Computed values

## EuIn17SbSe8S9 [P3m1, No. 156]
r²SCAN+rVV10 results
formation energy: -0.58 eV per atom

## behierite (tantalum borate)
hybrid DFT (HSE06) results
theoretical band gap: 5.26 eV

## BiSbTeSe2 [R3m, No. 160]
hybrid DFT (HSE06) results
theoretical least direct gap: 0.73 eV
experimental value: BiSbTeSe2 (alloy, R-3m): band gap = 0.16 eV (300 K, onset of infrared transmittance)

## Ti4WC4N [Cmcm, No. 63]
DFT (r2SCAN) results
shear modulus: 218 GPa
Young's modulus: 526 GPa

## TiNb4S4 [P-1, No. 2]
DFT (r2SCAN) results
volume: 17.1 Å³ per atom

## Y5TaWO12 [P-1, No. 2]
DFT (r2SCAN) results
shear modulus: 76 GPa
Young's modulus: 197 GPa

## Ni4Cu20Be22PbSn [Amm2, No. 38]
DFT (r2SCAN) results
density: 6.68 g/cm³
energy above competing phases: 31 meV/atom
cohesive energy: 4.01 eV/atom
states at Fermi level: 0.29 per eV per atom

## Mn4GeS8 [F222, No. 22]
DFT (r2SCAN) results
formation energy: -0.73 eV per atom

## B14As3P11 [C2], (10-3) surface
r²SCAN+rVV10 results
ionization energy: 5.68 eV

## LiBC7 [Pmmm, No. 47]
DFT (r2SCAN) results
volume: 9.4 Å³ per atom

## Li5Ba6Cu5CdGe4Si2S24 [P1, No. 1], P substitutional on S (P_S)
r²SCAN, against HSE06's band edges results
defect's acceptor level, above the valence-band top: 1.06 eV
defect's deepest level, from the nearer band edge: 1.06 eV
defect's classical barrier to capture: 2.28 eV

## HfTi4N4 [C2/c, No. 15]
DFT (r2SCAN) results
bulk modulus: 236 GPa

## ZnBeO2 [I-42d, No. 122]
hybrid DFT (HSE06) results
magnetic moment: 0.00 μB per atom

## Pd2AlO6 [Pbcn], (121) surface
DFT (r2SCAN) results
surface energy: 1.46 J/m²

## SrBON [P2_1/c, No. 14]
DFT (r2SCAN) results
bulk modulus: 85 GPa

## KGe2N3 [Cmc2_1, No. 36]
r²SCANh results
theoretical band gap: 3.16 eV

## Bi2NiO4 [P2_1/c, No. 14]
r²SCAN+rVV10 results
largest atomic moment: 1.62 μB
magnetisation: 0.00 T
lead of parallel spins over the best other order: -8 meV per magnetic atom

## CuAu5As [P4/mmm]
DFT (PBEsol) results
bulk modulus: 137 GPa

## InGaAs2 [Pna2_1, No. 33]
DFT (r2SCAN) results
formation energy: -0.40 eV per atom

## (001) LaB2C2 surface [P4/mbm, No. 127]
DFT (r2SCAN) results
remark: on (001), C next to La, H to C
energy of CH4's fragments side by side in r2SCAN: 0.78 eV

## ScTa4C4 [I4/m]
DFT (r2SCAN) results
volume: 12.5 Å³ per atom

## KMgBi [P6_3/mmc, No. 194]
hybrid DFT (HSE06) results
theoretical least direct gap: 0.67 eV
theoretical band gap with spin-orbit coupling: 0.00 eV
experimental value: KMgBi (P4/nmm): band gap = 0.02 eV (single crystal, 5.2 K, scanning tunnelling spectroscopy)

## Na2SrBi3ReO13 [P-3]
hybrid DFT (HSE06) results
theoretical band gap: 2.69 eV

## Ba3Ge2Si2Te [Cm, No. 8], neutral Te vacancy (V_Te)
r²SCAN+rVV10 results
change of the net moment by a vacancy: 0.00 μB